Ti3Rh5 (Pbam): theory against experiment

Volume
- calculated, MACE-MPA-0 (machine-learned potential): 14.62 Å³/atom
- calculated, DFT-PBE: 14.62 Å³/atom
- calculated, DFT-r2SCAN: 14.35 Å³/atom
- lab: 14.24 Å³/atom (diffraction)